First-principles data

crystal & symmetry & system & observed & method & remark & result \\
\hline
MgNiP & P63/mmc & - & - & AM05 & - & density of states N(E) averaged over approximately E_F ± 0.4 eV 0.477 states/eV per atom \\
Hf5C4N & C2/m & Hf-site Mo (Mo_Hf) (site 1 of 3), site fraction 1/15 & - & SCAN+rVV10 & doubtful: it includes the strain energy of another functional's geometry & substitutional energy 3.09 eV \\
Pd5Au6 & C2/m & Pd-site Cu (Cu_Pd) (next to 6 Au and 6 Pd), site fraction 1/15 & - & optPBE-vdW & - & density of states N(E) averaged over approximately E_F ± 0.4 eV 0.729 states/eV per atom \\
MoWRu4Ni4 & Amm2 & - & - & hybrid DFT (HSE06) & - & density of states N(E) averaged over approximately E_F ± 0.4 eV 0.827 states/eV per atom; mixing enthalpy with respect to I4mm MoRu2Ni2 and I4mm WRu2Ni2 -0.707 meV/atom \\
Ca2PdCu4Ge3 & P-4m2 & neutral Ca vacancy, 30-atom cell & - & r2SCAN+SOC & - & density of states N(E) averaged over approximately E_F ± 0.4 eV 0.407 states/eV per atom \\
Sc2TiAs3 & I4/mmm & (110) surface, 8.0 Å film & - & DFT (r2SCAN) & - & density of states N(E) averaged over approximately E_F ± 0.2 eV 0.368 states/eV per atom \\
Pd4Au3Sn2 & C2/m & (100) slab, 8.4 Å thin film & - & optPBE-vdW & - & WF 4.81 eV \\
MgZn2Se2Te & Cm & - & - & DFT (r2SCAN) & - & median of the energy distribution of optical transitions 5.662 eV \\
La2Pd2Au3 & C2/m & - & - & DFT-PBEsol & - & θ_D from elastic constants 187.7 K \\
BaSrBi2NiTe2O12 & R3 & - & - & DFT (r2SCAN) & - & electron effective mass m* 1.64 m₀ \\
Li3AgCu2P2S8 & C2 & - & - & PET-OMat-S+D3(BJ) (machine-learned potential) & - & G_Hill 19.40 GPa; polycrystalline Young's modulus (Hill) 52.17 GPa; highest phonon frequency at q = 0 for the cell used in the calculation 530.8 1/cm; mixing enthalpy with respect to Aem2 Ag2CuPS4 and Aem2 Li2CuPS4 2.633 meV/atom; Poisson's ratio (Hill) 0.344; longitudinal wave speed c_L in a polycrystal 5.014 km/s \\
PdAl & P213 & Li substituting for Pd, 1 in 16 & - & DFT (LDA) & doubtful: it includes the strain energy of another functional's geometry & substitutional energy 1.19 eV \\
Pb3Sn2Se2Te3 & R3m & Se-site Cl (Cl_Se) (next to 6 Pb), x_Cl = 16.7% & - & hybrid DFT (HSE06) & doubtful: the cells may differ in a second way, such as a distortion that only some of them made, so their differences needn't come from the stated change & calculated largest E_g near the Fermi energy 0.588 eV \\
Sr2MgPt2Sn3 & Cm & - & - & DFT (r2SCAN) & - & formation energy per atom -0.81 eV/atom \\
Nb2Si & I4/mcm & - & - & HSE12 & - & calculated band gap 0.00 eV \\
BaCd2 & Imma & (110) surface, 8.8 Å film & - & DFT-PBEsol & - & density of states N(E) averaged over approximately E_F ± 0.2 eV 0.884 states/eV per atom \\
FrY2F7 & Cmmm & neutral F-site vacancy (V_F) (site 1 of 3), 30-atom supercell & - & hybrid DFT (HSE06) & - & calculated largest E_g near the Fermi energy 6.288 eV; calculated E_gap (HOMO-LUMO) 1.236 eV; net μ_spin per cell 1 μB; max. atomic spin moment m_s 0.051 μB \\
Sc6PtTe2 & P-62m & - & - & DFT (LDA) & - & calculated band gap 0.00 eV \\
Z-phase NbCrN & - & (110) slab, 6.4 Å thin film & - & DFT-PBEsol & - & specific surface energy 2.35 J m⁻² \\
UCo4B & P6/mmm & U-site Y (Y_U) (18-fold site), site fraction 1/6 & - & DFT (r2SCAN) & doubtful & density of states N(E) averaged over approximately E_F ± 0.4 eV 0.921 states/eV per atom; spin polarization P close to the Fermi level -57.19 %; net μ_spin per cell 10.92 μB; max. atomic spin moment m_s 2.267 μB \\
Gd2CoAl4Ge2 & I4/mmm & (101) slab, 8.0 Å thin film & - & DFT-PBEsol & - & net magnetic moment μ 1.62 Bohr magnetons per atom \\
Cd4Hg3SeTe6 & P1 & Te-site As (As_Te) (site 3 of 6), site fraction 1/12 & - & DFT (r2SCAN) & - & cell length a 4.560 Å; cell length b 10.24 Å; unit-cell edge length c 11.20 Å; mean distance between the dopant and its 4 nearest neighbours 2.586 Å; atomic volume change ΔΩ/Ω_0 -1.809 % \\
MgCu2SiS2TeSe & Cm & - & - & DFT-PBEsol & - & electron effective mass m* 0.22 m₀ \\
LaAlGe2 & - & thin (001)-oriented layer, ≈7-Å-thick layer, indices in the ordered crystal's lattice basis & - & rMS-RPBEl & - & WF 3.36 eV \\
Sc2In2S & R-3m & - & - & hybrid DFT (HSE06) & - & calculated band gap 0.00 eV \\
wolframite-type MgMoO4 & P2/c & - & MgMoO4 (C2/m): band gap 4.97 eV (single crystal, optical absorption edge) & DFT (LDA) & - & calculated largest E_g near the Fermi energy 2.390 eV; calculated E_gap (HOMO-LUMO) 2.390 eV \\
PdAuAgIn & I-4m2 & - & - & vdW-DF3-opt2 & - & density of states N(E) averaged over approximately E_F ± 0.4 eV 0.361 states/eV per atom \\
YbPd2Si2 & I4/mmm & neutral Si-site vacancy (V_Si), pure-element reservoirs, 25-atom supercell & - & PET-OMat-S (machine-learned potential) & - & formation enthalpy 1.98 eV \\
Sr2PtAuN & P4/mmm & neutral Au-on-Sr antisite, 30-atom cell & - & SCAN+rVV10 & - & density of states N(E) averaged over approximately E_F ± 0.4 eV 0.379 states/eV per atom \\
Bi6Te7S & Cm & - & - & r2SCAN+D3(BJ) & - & density of states N(E) averaged over approximately E_F ± 0.4 eV 0.408 states/eV per atom \\
Sc4Ru3Si & P4/mmm & (110) slab, 4.6 Å thin film & - & r2SCAN+SOC & - & WF 4.28 eV \\
Pb3S2Te & C2/c & In substituting for Pb (site 1 of 2), 1 in 18 & - & PET-OMat-S (machine-learned potential) & - & substitutional energy 0.39 eV \\